Calculated properties

## HgCrO4 (Imma), no spin
r²SCAN+rVV10 results
volume: 14.1 Å³ per atom

## Hg₃NbF₆ (P3̄1m)
r²SCAN+rVV10 results
volume: 16.4 Å³ per atom

## NiTe₂ (Pa3̄)
PBEsol results
volume: 20.9 Å³ per atom
experiment: NiTe2 (P-3m1): volume = 22.94 Å³/atom (diffraction)

## Sc₂TcAg₂ (I4/mmm)
PBEsol results
volume: 17.4 Å³ per atom

## alpha-TiNBr
HSE06+D3 results
volume: 17.5 Å³ per atom
experiment: volume = 18.26 Å³/atom (diffraction)

## Li₂PdH₂ (I4/mmm)
r²SCAN results
volume: 9.8 Å³ per atom

## Mo₂H₃ (P4̄m2)
r²SCAN results
volume: 8.0 Å³ per atom

## La₂Ge₂Te (R3̄m)
PBEsol results
volume: 27.0 Å³ per atom

## KAlTiO₄ (P6₃)
r²SCAN results
volume: 16.0 Å³ per atom

## BeTi₃N₄ (R3m)
r²SCAN+rVV10 results
volume: 9.1 Å³ per atom

## MgInCl3 (Pm-3m)
r²SCAN+rVV10 results
volume: 24.1 Å³ per atom

## MgTi₄InC₂ (P6̄m2)
r²SCAN results
volume: 15.3 Å³ per atom

## Y₂Zn₃P₄ (P3m1)
r²SCAN results
volume: 20.1 Å³ per atom

## SnO₂ (I4̄2d), without spin polarization
r²SCAN results
volume: 22.4 Å³ per atom
experiment: SnO2 (P42/mnm): volume = 11.97 Å³/atom (diffraction)

## NiZn (I4₁/amd)
r²SCAN results
volume: 11.7 Å³ per atom
experiment: NiZn (Pm-3m): volume = 12.30 Å³/atom (diffraction)

## SrMgH₄ (Cmc2₁)
optB86b-vdW results
volume: 12.3 Å³ per atom